According to SCAN+rVV10, Ir2PbGe [P-6m2] has a V/N of 18.1 A^3/atom.

According to r2SCAN, Al₅PAsSb₃ [R3m] has a V/N of 26.2 A^3/atom.

At the LDA level, CsScO₂ [P4/nmm] shows a V/N of 17.9 A^3/atom.

According to PBEsol, MgCd₂Te₃ [Cc] has a V/N of 33.9 A^3/atom.

At the r2SCAN+D3(BJ) level, Sr₄SiGeO₈ [F222] shows a V/N of 15.4 A^3/atom.

According to MACE-MPA-0+D3(BJ) (machine-learned potential), K₂PtP₂ [Cmcm] (remark: doubtful: it relaxed to a cell whose proportions differ from the given one's by over 8%) has a V/N of 25.2 A^3/atom.

According to r2SCAN+rVV10+SOC, Sb2SSe2 [C2/m] has a V/N of 26.1 A^3/atom.

Experimentally, Ta2O5 (Pmmm) has a volume of 12.73 Å³/atom (diffraction). According to vdW-DF2, Ta₂O₅ [Cmmm] has a V/N of 14.5 A^3/atom.

According to r2SCAN+D3(BJ), RaGa₂Br₆ [R3] has a V/N of 37.0 A^3/atom.

At the PBEsol level, In₃GaP₃As [Cm] shows a V/N of 24.6 A^3/atom.

Measurements on Sb2AsS2 (C2/m) at ambient pressure find a volume of 24.04 Å³/atom (diffraction). According to r2SCAN+D3(BJ), Sb2AsS2 [C2/m] (at 3 GPa) has a V/N of 22.7 A^3/atom.

According to PBEsol, ScGa₂Al₂N₅ [R3m] (under biaxial strain of +0.5% in the (0001) plane) has a V/N of 11.6 A^3/atom.

At the r2SCAN+D3(BJ) level, TaMoRu3Ir3 [P-6m2] shows a V/N of 14.2 A^3/atom.

At the r2SCAN+SOC level, Ga₃PAsSb [Cm] shows a V/N of 23.9 A^3/atom.

At the r2SCAN level, In₃Al₂N₂Sb₃ [R3m] shows a V/N of 24.3 A^3/atom.

According to optPBE-vdW, CdZnAlIn₃O₈ [R3m] has a V/N of 13.0 A^3/atom.